Formula  Space group  Case  experiment  Theory  Remark  Result
CH6N4O4  P2_1/c  under an applied pressure of 4 GPa  CH6N4O4 (P21/c): a = 3.701, b = 13.875 Å (single crystal, 296 K, single-crystal X-ray diffraction, on the paper's own axes)  HSE06+D3  -  a-axis length 3.429 Å; lattice parameter b 13.27 Å; c 10.40 Å; density 1.987 g/cc; mean nearest-neighbour (NN) spacing 1.122 Å; shortest O nearest-neighbour distance 1.246 Å
scheelite-type BaWO4  I41/a  -0.75% biaxial strain in the (001) plane  unstrained BaWO4 (I41/a): a = 5.604, c = 12.708 Å (X-ray powder diffraction); unstrained BaWO4 (tetragonal, I41/a): density 6.35 g/cm³  r2SCAN meta-GGA  -  a-axis length 5.611 Å; c 12.76 Å; density 6.368 g/cc; mean nearest-neighbour (NN) spacing 1.952 Å; shortest W nearest-neighbour distance 1.793 Å; maximum distance from W to its first-shell neighbors 1.793 Å
Ti3Co2NiSi3  Cm  biaxially strained by +1.5% in the (001) plane, cell otherwise fixed  -  optPBE-vdW  -  calculated band-gap energy 0.00 eV
Ta5CoRu5Pt  Imm2  +6.75% shear strain between [010] and [001]  -  r2SCAN meta-GGA  -  mean nearest-neighbour (NN) spacing 2.586 Å; shortest Ru nearest-neighbour distance 2.537 Å; maximum distance from Ru to its first-shell neighbors 3.165 Å
CdSn2ZnO4  Imm2  on the lattice of MgSn2ZnO4  -  evGW0@r2SCAN  -  calculated min. direct gap 1.987 eV
ScPtPdCu  Pmmm  -  -  PBEsol+SOC  -  density of states within about 0.2 eV of the Fermi energy 0.193 states/eV per atom
Ba2SrNb3O9  Cmmm  -  -  DFT (PBEsol)  -  volume per atom 13.3 Å³/atom
Ir2PbGa2  P63/mmc  -  -  HSE06 hybrid DFT  -  volume per atom 18.4 Å³/atom
Cu3TeS3F  R3m  -  -  r2SCAN meta-GGA  -  K0 68 GPa
Cs2KCoC6N6  Fm-3m  -  -  PET-OMat-S (machine-learned potential)  -  formation energy -0.24 eV atom⁻¹
CdHgSe2  P4/mmm  at the lattice parameters of CdHgS2  -  MACE-MPA-0 (machine-learned potential)  -  arithmetic mean of the Voigt and Reuss shear moduli 29.99 GPa; Young's modulus (Voigt–Reuss–Hill average) 82.34 GPa; elastic modulus C11 148.8 GPa; elastic modulus C12 107.1 GPa; elastic modulus C13 71.64 GPa; elastic modulus C33 172.1 GPa
BaMn2NP  Cmcm  -  -  WC  not the ground state  magnetic moment 0.54 μB per atom